crystal	symmetry	case	functional	remark	result	experimental value
RuIrO4	Cmmm	-	r2SCAN meta-GGA	-	density of states within about 0.4 eV of the Fermi level 0.457 states/eV per atom	-
BiSbSeTe2	C2/m	sheet, 2 layers	BLYP+D3(BJ)	-	mean electron effective mass 0.09 electron masses	-
NiAs	-	(11-20) film, about 7 Å thick, with Fe for the outermost Ni	DFT (PBE)	-	work function 4.86 eV	-
rock-salt CaO	Fm-3m	(001) surface, 19.4 Å film	DFT-LDA	-	surface energy 0.89 J/m²	CaO (Fm-3m): mean surface energy = 1.37 J/m² (296 K, surface enthalpy from heat of dissolution of powder, heat of solution calorimetry)
Sr₃As₄	Fdd2	(0 1 0)-oriented surface, 13.3 Å film	PBE+D3	-	calculated smallest direct gap 0.732 eV	-
Al₆NbTi	C2/m	-	PW91	-	density of states within about 0.4 eV of the Fermi level 0.324 states/eV per atom	-
Nb₂AsP	Imm2	(0 1 0)-oriented surface, 3.4 Å film	DFT-LDA	-	ionization potential 5.05 eV	-
Ti₂SO	Imm2	(0 1 0)-oriented surface, 6.1 Å film	DFT (PBEsol)	-	work function 3.55 eV	-
PtFeGeSi	P2₁	-	DFT (PBE)	doubtful	bulk modulus 99 GPa	-
Mg10InAs	Amm2	Cd substituting for Mg (site 6 of 7), 10% Cd	DFT (PBE)	-	density of states within about 0.4 eV of the Fermi level 0.398 states/eV per atom	-
GeSi7	P-43m	-	DFT (PBEsol)	-	lattice constant a 5.469 Å	-
InGaS2Te	Imm2	(010) surface, 11.2 Å film	DFT (PBEsol)	doubtful: the cell's symmetry or starting geometry may have kept it from a lower structure	surface energy 0.61 J/m²	-
MgSiP₂	Pna2₁	(0 1 0)-oriented surface, 12.1 Å film	DFT (PBE)	doubtful: it includes the strain energy of another functional's geometry	surface energy 0.66 J/m²	-
Zn₂MgTe₃	Imm2	(1 0 0)-oriented surface, 6.5 Å film	DFT (PBEsol)	-	surface energy 0.35 J/m²	-
Zn₂SrSb₂	P3̄m1	(112̄0)-oriented surface, 9.0 Å film	AM05	-	calculated smallest direct gap 1.035 eV	bulk Zn2SrSb2 (P-3m1): band gap = 0.27 eV (polycrystal, thermal gap from the Seebeck maximum)
ScInSe₃	P6₃/mmc	(112̄0)-oriented surface, 4.3 Å film	DFT (PBEsol)	-	electron affinity 4.17 eV	-